tetragonal strontium tin oxide by r²SCAN+rVV10 => net moment 0.00 μB/atom
Ce2GdSi2 in P4/mbm by r²SCAN => volume 25.8 Å³/atom
InRh6Ti5 in No. 10 by r²SCAN+rVV10 => energy of formation -0.79 eV/atom
MgBi2Ba3O9 in No. 194, (11-20) facet by r²SCAN+rVV10 => ionization energy 6.21 eV
InZnAgTe3 in No. 20 by HSE06+D3 => calculated least direct gap 1.40 eV, calculated band gap with spin-orbit coupling 1.14 eV, density 6.06 g/cm³, energy above competing phases 9 meV/atom
Ti7Pb8GeO32 in No. 42 by HSE => calculated band gap 2.57 eV
Sr2MgAg2 in C2/c by r²SCAN => shear modulus 15 GPa, Young's modulus 40 GPa
perovskite IrSrO3 in No. 62, (121) facet by r²SCAN => work function 4.81 eV; vs experiment: IrSrO3 (orthorhombic perovskite, Pnma): work function 5.3 eV (film, XPS secondary electron cut-off)
Cu8Li3 in No. 2, (1-30) facet by r²SCAN => surface energy 1.24 J/m2
InZnCu14 in No. 123 by r²SCAN => calculated band gap 0.00 eV
Ti5RuNb18O36 in P1 by r²SCAN+U => density 5.47 g/cm³, energy above competing phases 74 meV/atom, states at Fermi level 0.07 per eV per atom
AlHf4C2N in No. 194 by r²SCAN => energy of formation -1.18 eV/atom
BeCu2GeSe4 in No. 82 by r²SCAN => shear modulus 37 GPa, Young's modulus 94 GPa
EuGe2-type CaSi2 in P-3m1 by rev-vdW-DF2 => density 2.52 g/cm³, energy above competing phases 17 meV/atom, states at Fermi level 0.17 per eV per atom; vs experiment: CaSi2 (R-3m): density 2.399 g/cm³ (X-ray)
Ag2Ga2Se3S in C2 by G0W0 with spin-orbit coupling => calculated band gap 1.83 eV
WTa5 in No. 12 by r²SCAN => bulk modulus 216 GPa